Calculated properties

We ran DFT-PBE on PdCo3 [Cmmm] and found that its mean Fermi speed is 2.719 10⁵ m/s, its spin polarisation of the electronic states near the Fermi level is -77.62 % and its largest atomic spin magnetic moment is 1.791 Bohr magnetons.

When PdCo3GeSi3 [Pm] is calculated with DFT-PBE, the DOS near EF (about ±0.2 eV) is 0.350 states/eV per atom.

We ran PET-OMat-S (machine-learned potential) on Ag12Sn3Sb [Pmm2] (remark: without LO-TO splitting) and found that its highest optical phonon frequency at Γ is 137 cm^-1.

When MgCdGe2P4 [I-4] (-1.2% equibiaxial strain in (001)) is calculated with DFT-PBEsol, the calculated band gap is 1.42 eV.

We ran DFT-PBEsol on InAl3O6 [Cm] and found that its minimum first-shell distance around In is 2.017 Å and its maximum first-shell bond length around indium is 2.079 Å.

We ran vdW-DF-C09 on B2 ScAg and found that its average volume per atom is 19.2 Å3/atom. Experimentally, it has a volume of 19.86 Å³/atom (diffraction).

We ran SCAN on TiTaW6 [Pmmm] and found that its DOS near EF (about ±0.2 eV) is 0.496 states/eV per atom.

We ran GFN1-xTB (tight binding) on W2MoReS8 [P3m1] and found that its DOS near EF (about ±0.4 eV) is 0.276 states/eV per atom.

When FeCoPtNi [Pmmm] (ε_[001] = -1.6%, uniaxial) is calculated with DFT-PBEsol (remark: doubtful), the mean Fermi speed is 3.394 10⁵ m/s and the σ (uniaxial, tension positive) is -3.803 GPa.

When MnFeBr6 [R3] (+1.2% equibiaxial strain in (0001)) is calculated with rev-vdW-DF2, the largest atomic spin magnetic moment is 3.586 Bohr magnetons, the strain energy Es is 1.166 meV atom⁻¹ and the half-trace of the in-plane stress tensor (compression negative) is 0.599 GPa.

When KSrCO3F [P-6m2] (-2% equibiaxial strain in (0001)) is calculated with PET-OMat-S+D3(BJ) (machine-learned potential), the strain energy Es is 5.221 meV atom⁻¹ and the half-trace of the in-plane stress tensor (compression negative) is -2.710 GPa.

When Si4C3Ge [Cm] (ε_[001] = +1%, uniaxial) is calculated with DFT-PBEsol, the unit-cell parameter a is 10.97 Å, the b-axis lattice constant is 3.158 Å, the unit-cell parameter c is 5.855 Å, the ρ is 3.668 g/cc, the mean nearest-neighbour distance is 1.949 Å and the minimum first-shell distance around Si is 1.868 Å.

We ran hybrid DFT (HSE06) on a two-dimensional (2D) nanosheet of SnPtS4 (+2% uniaxial strain along the shortest lattice vector) and found that its conduction band minimum below the vacuum level is 4.67 eV.

We ran rigid-ion Morse (force field) on BaSrZrTiO6 [P4/n] (remark: doubtful) and found that its isotropic shear modulus μ (Hill approximation) is 89.49 GPa, its Young's modulus E in the Hill approximation is 228.6 GPa, its maximum phonon frequency at Γ (simulation cell) is 896.8 cm^-1, its energy difference ΔE with respect to the I-4 ordered configuration is -3.456 meV atom⁻¹, its Hill-averaged Poisson ratio is 0.277 and its aggregate compressional wave velocity VP is 7.141 km/s.

We ran r2SCAN+D3(BJ) on berndtite (tin disulfide) [P-3m1] (-3.6% equibiaxial strain in (0001)) and found that its strain energy Es is 33.86 meV atom⁻¹ and its half-trace of the in-plane stress tensor (compression negative) is -6.885 GPa.

When C3Si2 [R3m] is calculated with DFT-PBE, the enthalpy of formation is 0.45 eV per atom.

We ran DFT-PBEsol on tetragonal perovskite PbVO3 and found that its average volume per atom is 13.3 Å3/atom. As measured, it has a volume of 13.53 Å³/atom (300 K, diffraction).

We ran DFT-PBE on Pt3Cd3Ga2 [Pmm2] and found that its unit-cell parameter a is 4.181 Å, its b-axis lattice constant is 7.290 Å, its ρ is 11.89 g/cc, its mean nearest-neighbour distance is 2.625 Å, its minimum first-shell distance around Ga is 2.431 Å and its maximum first-shell bond length around gallium is 2.925 Å.

When NaLaHf2O6 [I-42m] (+1% equibiaxial strain in (110)) is calculated with DFT-PBE, the CBM effective mass is 1.48 m_0.

We ran DFT-PBE on In2NP [P3m1] and found that its enthalpy of formation is 0.11 eV per atom.

When SiGe7 [P3m1] is calculated with DFT (r2SCAN), the lowest Γ-point phonon frequency excluding acoustic modes (imaginary reported as negative) is 53.91 cm^-1.

When BaCu2S2 [I4/mmm] (+1% uniaxial strain along [100]) is calculated with PET-MAD-S 1.6 (machine-learned potential), the strain energy Es is 0.782 meV atom⁻¹ and the σ (uniaxial, tension positive) is 1.282 GPa.

We ran DFT-PBE on rhombohedral barium titanate [R3m] (under 4 GPa) and found that its average volume per atom is 13.0 Å3/atom. In the lab, BaTiO3 (R3m) at ambient pressure shows a volume of 12.84 Å³/atom (diffraction).

When potassium chloride (KCl) [Fm-3m] (keeping the RbCl lattice) is calculated with DFT-PBE, the calculated band gap is 4.60 eV. Experiment gives unstrained KCl (rock-salt, Fm-3m) a band gap of 8.5 eV (approximate).